Simulation summary

MACE-MPA-0 (machine-learned potential) predicts that L12 Pd3Sn (+3% equibiaxial strain in (110), other strain components zero) (remark: without LO-TO splitting) has a maximum zone-center phonon frequency (no LO-TO splitting) of 165 1/cm.
MACE-MPA-0 (machine-learned potential) predicts that Al4N3P in P3m1, no. 156 (under an applied pressure of 6 GPa) (remark: without LO-TO splitting) has a maximum zone-center phonon frequency (no LO-TO splitting) of 767 1/cm.
rVV10 gives zirconium monotelluride in P4/nmm, no. 129 (remark: without LO-TO splitting) a maximum zone-center phonon frequency (no LO-TO splitting) of 190 1/cm.
In the lab, unstrained CeO2 (cubic fluorite, Fm-3m) shows a highest zone-centre phonon of 462 cm⁻¹ (powder, Raman spectroscopy). r²SCAN predicts that ceria (CeO2) (-1.5% [001] uniaxial strain) (remark: without LO-TO splitting) has a maximum zone-center phonon frequency (no LO-TO splitting) of 459 1/cm.
HSE06 predicts that high-cristobalite aluminum phosphate (remark: without LO-TO splitting) has a maximum zone-center phonon frequency (no LO-TO splitting) of 1207 1/cm.
r²SCAN gives PtAu2 in C2/m, no. 12 (+2.4% [100] uniaxial strain) (remark: without LO-TO splitting) a maximum zone-center phonon frequency (no LO-TO splitting) of 154 1/cm.
r²SCAN predicts that L21 HfPd2Sn (+0.8% biaxial strain parallel to (001)) (remark: without LO-TO splitting) has a maximum zone-center phonon frequency (no LO-TO splitting) of 149 1/cm.
When unstrained MgTiO3 (R-3) is measured, the highest zone-centre phonon is 714 cm⁻¹ (powder, 293 K, Raman spectroscopy). PBEsol gives LiNbO3-type magnesium titanate (-1% [11-20] uniaxial strain) (remark: without LO-TO splitting) a maximum zone-center phonon frequency (no LO-TO splitting) of 785 1/cm.
PET-OMAD-S+D3(BJ) (machine-learned potential) predicts that LiRbNa2S2 in P4mm (remark: without LO-TO splitting) has a maximum zone-center phonon frequency (no LO-TO splitting) of 354 1/cm.
PET-OMAD-S (machine-learned potential) predicts that AuMgBi in F-43m, no. 216 (under an applied pressure of 3 GPa) (remark: without LO-TO splitting) has a maximum zone-center phonon frequency (no LO-TO splitting) of 191 1/cm.
PBEsol predicts that Ba3Ag2Cd2As4 in P-3m1, no. 164 (remark: without LO-TO splitting) has a maximum zone-center phonon frequency (no LO-TO splitting) of 171 1/cm.
vdW-DF3-opt2 predicts that Ta5W in P-3m1 (remark: without LO-TO splitting) has a maximum zone-center phonon frequency (no LO-TO splitting) of 176 1/cm.
PBEsol predicts that MgHg4Se4Te in I-4m2, no. 119 (remark: without LO-TO splitting) has a maximum zone-center phonon frequency (no LO-TO splitting) of 272 1/cm.
r²SCAN gives Co2PdPt5 in I4/mmm (+2.4% uniaxial strain along [001]) (remark: without LO-TO splitting) a maximum zone-center phonon frequency (no LO-TO splitting) of 230 1/cm.
PET-OMAD-S (machine-learned potential) predicts that TiNi2 in Fd-3m, no. 227 (+1.6% [001] uniaxial strain) (remark: without LO-TO splitting) has a maximum zone-center phonon frequency (no LO-TO splitting) of 412 1/cm.
r²SCAN predicts that Sn2HfO4 in P42/mbc, no. 135 (fixed Sn2TiO4 cell) (remark: without LO-TO splitting) has a maximum zone-center phonon frequency (no LO-TO splitting) of 703 1/cm.